Calculated properties

compound; symmetry; case; method; remark; result; experimental value
TiAgAl2; I-4m2; -; DFT-LDA; -; "density of states within about 0.2 eV of the Fermi level 0.765 states/eV per atom; mean Fermi velocity 3.763 10⁵ m/s"; -
Li2CuAs; P63/mmc; -; DFT (PBEsol); without LO-TO splitting; highest zone-center phonon 429 cm⁻¹; -
AgCuSn2; P-3m1; -; PET-OMat-S (machine-learned potential); -; bulk modulus 59 GPa; -
CdHgTe2; R3m; -; PET-OMAD-S (machine-learned potential); -; "elastic constant C44 8.70 GPa; Poisson's ratio (Hill average) 0.376; longitudinal speed of sound in a polycrystal 2.777 km/s; transverse speed of sound in a polycrystal 1.238 km/s; elastic Debye temperature 127.8 K"; -
half-Heusler HfNiSi; -; -; DFT (PBEsol); -; bulk modulus 168 GPa; -
PbSb2O6-type strontium metaantimonate; -; -; DFT (PBEsol); -; hole mass (harmonic mean over directions) 3.582 m_e; -
ordered Ge0.75Si0.25; P-4m2; -1.5% (001) biaxial strain; vdW-DF-cx; -; "energy relative to the unstrained cell 4.290 meV/atom; mean in-plane stress, positive in tension -2.075 GPa"; -
rock salt strontium sulfide; Fm-3m; under uniaxial strain of -1% in the [001] direction; DFT (PBEsol); -; volume 26 Å³ per atom; unstrained SrS (Fm-3m): volume 27.27 Å³/atom (diffraction)
SiC (silicon carbide); P3m1; +0.75% (0001) biaxial strain; GFN1-xTB (tight binding); -; "energy relative to the unstrained cell 1.861 meV/atom; mean in-plane stress, positive in tension 3.405 GPa"; -
AlB2-type niobium diboride; -; -; DFT (PBEsol); -; "density of states within about 0.2 eV of the Fermi level 0.339 states/eV per atom; mean Fermi velocity 8.239 10⁵ m/s; Drude plasma energy (mean over directions) 8.506 eV; Drude plasma energy (in the basal plane) 8.393 eV; Drude plasma energy (along c) 8.727 eV; resistivity times mean free path, ρλ (mean over directions) 6.023 10⁻¹⁶ Ω m²"; -
InAl2P2As; I-4m2; -; mBJ; doubtful; electron effective mass 0.38 electron masses; -
ordered Ta0.5Nb0.5C; P4/mmm; -; DFT (PBEsol); without LO-TO splitting; highest zone-center phonon 612 cm⁻¹; -
B2NP; P-4m2; under uniaxial strain of +1.5% in the [001] direction; DFT (r2SCAN); -; "lattice constant a 2.894 Å; lattice constant c 4.198 Å; density 3.146 g/cm³; mean distance to the nearest neighbour 1.742 Å; shortest distance from P to its first shell of neighbours 1.894 Å; longest distance from P to its first shell of neighbours 1.894 Å"; -
CdTe (cadmium telluride); -; -2% (001) biaxial strain; Stillinger-Weber (force field); -; lowest optical phonon at the zone centre (negative if imaginary) 171.1 cm⁻¹; -
K2Te; Fm-3m; -; DFT (PBEsol); -; "lattice constant a 8.100 Å; density 2.572 g/cm³; mean distance to the nearest neighbour 3.507 Å; mean distance from K to its 4 nearest neighbours 3.507 Å"; a = 8.168 Å (antifluorite), density 2.51 g/cm³ (fluorite, X-ray)
SrSnGe; P-6m2; -; PET-OMat-S (machine-learned potential); -; formation energy -0.4 eV per atom; -